[r2SCAN] MgZnInSn in P3m1: formation energy from the elements = 0.03 eV per atom
[MS2] K2Rb2SSe in P4mm: formation energy from the elements = -1.03 eV per atom
[PET-OMAD-S (machine-learned potential)] Zr3Pd5AuAl3 in Imm2: formation energy from the elements = -0.78 eV per atom
[PBEsol] BaZrP2 in R-3m: formation energy from the elements = -1.19 eV per atom
[r²SCAN+rVV10] LuIn3GaN5 in R3m: formation energy from the elements = -0.53 eV per atom
[PBEsol] B3PAsSb in P3m1: formation energy from the elements = 0.07 eV per atom
[HSE06] Ta2Al in I4/mmm: formation energy from the elements = -0.17 eV per atom; vs experiment: Ta2Al (P42/mnm): formation enthalpy = -34.2 kJ/mol (298 K, Knudsen effusion mass spectrometry)
[HSE06] In4NSbAs2 in Pmm2: formation energy from the elements = -0.07 eV per atom
[mBEEF] Sr2SbBr in R-3m: formation energy from the elements = -1.66 eV per atom
[LDA] Ni6InSn in P-6m2: formation energy from the elements = -0.19 eV per atom
[HSE06] AgTe2S in Cm: formation energy from the elements = 0.08 eV per atom
[MACE-MPA-0 (machine-learned potential)] Y3Ir2Cu in P4/mmm: formation energy from the elements = -0.63 eV per atom
[LDA] CuAl2-type Zr2Ni: formation energy from the elements = -0.36 eV per atom; vs experiment: formation enthalpy = -93.5 kJ/mol, or -0.323 eV per atom (by direct synthesis calorimetry)
[LDA] ZnYGaSn in Pmmm (remark: doubtful: it includes the strain energy of another functional's geometry): formation energy from the elements = -0.49 eV per atom
[PBEsol] Ca2Al2Se5 in Ima2: formation energy from the elements = -1.29 eV per atom
[r2SCAN] Ga2B6N5P3 in P3m1: formation energy from the elements = -0.34 eV per atom
[r2SCAN] Sc2O in P-3m1: formation energy from the elements = -2.11 eV per atom
[LDA] Ag3Au5 in Amm2 (remark: doubtful: it includes the strain energy of another functional's geometry): formation energy from the elements = -0.01 eV per atom
[WC] CuAu2Zn in I-4m2 (remark: doubtful: it includes the strain energy of another functional's geometry): formation energy from the elements = -0.14 eV per atom
[PBEsol] SnHgZn3S3Te2 in Cm: formation energy from the elements = -0.39 eV per atom
[r2SCAN] Zr2AgCd in P4/mmm: formation energy from the elements = -0.06 eV per atom
[HSE06] Cu2MgSiSeTe3 in Cm: formation energy from the elements = -0.47 eV per atom
[PBEsol] SrReF6 in R-3: formation energy from the elements = -2.76 eV per atom
[BLYP] Cs2NaRhF6 in Fm-3m: formation energy from the elements = -2.64 eV per atom